Computed values

We ran r2SCAN on MgHgSeTe (Pmm2) and found that its formation energy is -0.7 eV per atom.

When NaLiSe2 (P-3m1) is calculated with PBEsol (remark: doubtful: the gap is so narrow that the bands may be inverted), the hole mass (harmonic mean over directions) is 0.941 m_e.

When Al4PSb3 (Pmm2) (under biaxial strain of -1% in the (001) plane) is calculated with MACE-MPA-0+D3(BJ) (machine-learned potential) (remark: without LO-TO splitting), the highest zone-center phonon frequency is 392 cm⁻¹.

We ran PBE on FeCoB2 (Pmc21) (uniaxial strain ε = +1.6% along [001]) and found that its volume is 8 Å³ per atom.

We ran BLYP on YNiBi (F-43m) (fixed YPtBi cell) and found that its lowest optical phonon at the zone centre (negative if imaginary) is 84.14 cm⁻¹.

We ran PBE+U on V2SbO5 (I41/amd) and found that its lattice constant a is 5.941 Å and its lattice constant c is 12.97 Å.

When Pb2BiNbO6 (Pmm2) (at 6 GPa) is calculated with r2SCAN+rVV10, the hole mass (harmonic mean over directions) is 0.584 m_e.

When matlockite (PbFCl) (P4/nmm) is calculated with PET-OMat-S (machine-learned potential), the volume is 21 Å³ per atom. In the lab, it shows a volume of 20.32 Å³/atom (diffraction).

When Li3Co3VO8 (C2/m) is calculated with r2SCAN, the largest spin moment on one atom is 0.940 μB.

We ran PBEsol on IrCoGeSi (P21) (uniaxial strain ε = +2% along [001]) and found that its computed band gap is 0.0 eV.

When Hf3ZrO8 (C2/m) is calculated with r2SCANh, the computed band gap is 5.3 eV.

When Mg5Zn2O7 (R-3m) (uniaxial strain ε = +3% along [11-20]) is calculated with SevenNet-l3i5 (machine-learned potential), the energy relative to the unstrained cell is 5.758 meV/atom and the uniaxial stress, positive in tension is 6.174 GPa.

When AuAg3 (Cmmm) (applied [010]–[100] shear of +3.6%) is calculated with MACE-MPA-0 (machine-learned potential), the energy relative to the unstrained cell is 2.945 meV/atom and the shear stress is 1.461 GPa.

When YTi2Pb2Sb (P4mm) (at p = 2 GPa) is calculated with MACE-MPA-0 (machine-learned potential), the volume is 26 Å³ per atom.

We ran PBE on Sc2GaN3 (Immm) and found that its volume is 11 Å³ per atom.

We ran CHGNet 0.3.0 (machine-learned potential) on rhombohedral neodymium oxyfluoride (under biaxial strain of -4.5% in the (0001) plane) and found that its volume is 15 Å³ per atom. Experiment gives unstrained NdOF (R-3m) a volume of 14.74 Å³/atom (diffraction).

When CsKAgScCl6 (F-43m) is calculated with r2SCAN, the density is 3.187 g/cm³, the mean distance to the nearest neighbour is 2.748 Å, the lattice constant a is 10.39 Å and the mean distance from the Sc site to its 6 nearest neighbours is 2.490 Å.

When HgZnSTe (P3m1) is calculated with HSE06, the computed smallest direct gap is 0.586 eV.

We ran PBE on HfTiN2 (P4/mmm) (uniaxial strain ε = +0.8% along [110]) and found that its lowest optical phonon at the zone centre (negative if imaginary) is 198.3 cm⁻¹.

We ran PET-OMat-S (machine-learned potential) on Y2ScNb (Pmm2) and found that its bulk modulus is 58 GPa.

When a two-dimensional structure of lithium tetraiodoaluminate (LiAlI4) (fixed LiFeI4 cell) is calculated with AM05, the ionization potential is 5.6 eV.

We ran r2SCAN+D3(BJ) on sodium bismuth sulfide (NaBiS2) (R-3m) (under biaxial strain of -0.8% in the (0001) plane) and found that its mean electron effective mass is 0.27 electron masses.

We ran PBE on SnSe (Fm-3m) (on the lattice of CdSe) and found that its shear modulus (Hill average) is 30.53 GPa, its Young's modulus (Hill average) is 82.34 GPa, its elastic constant C11 is 228.9 GPa, its elastic constant C12 is 21.37 GPa, its elastic constant C44 is 8.99 GPa and its Poisson's ratio (Hill average) is 0.348. In experiments on unstrained SnSe (Pnma), the Young's modulus is 26.4 GPa (ultrasonic pulse echo). In experiments on unstrained SnSe (α, Pnma), the shear modulus is 16 GPa and the Poisson's ratio is 0.22.

We ran PET-OMAD-S (machine-learned potential) on In5Ga3O12 (P1) (under biaxial strain of +1% in the (001) plane) and found that its energy relative to the unstrained cell is 1.744 meV/atom and its mean in-plane stress, positive in tension is 2.508 GPa.

When PtCdSeTe (P4/mmm) is calculated with LDA (remark: doubtful: it includes the strain energy of another functional's geometry), the formation energy is -0.1 eV per atom.

We ran PBE on KAuBrI (R3m) (at p = 1.5 GPa) and found that its lattice constant a is 4.742 Å, its density is 5.625 g/cm³, its mean distance to the nearest neighbour is 2.930 Å and its mean distance from the Au site to its 6 nearest neighbours is 3.195 Å.

We ran PBE+U on KNb2VO7 (Pmc21) and found that its net magnetic moment is 0.2 μB per atom.

When Ba2LaTaO6 (C2/m) is calculated with r2SCAN (remark: doubtful), the mean electron effective mass is 0.75 electron masses.

When α-caesium lead iodide (Pm-3m) is calculated with WC, the computed smallest direct gap is 1.178 eV.

When Ge2STe (Cm) (-1% biaxial strain in the (001) plane) is calculated with GLLB-SC, the mean electron effective mass is 0.24 electron masses.

When Ni2AgGe (Fm-3m) is calculated with r2SCAN, the bulk modulus is 168 GPa.

When AlGaAs2 (P-3m1) is calculated with SevenNet-0 (machine-learned potential) (remark: doubtful: it includes the strain energy of another functional's geometry), the formation energy is 0.0 eV per atom.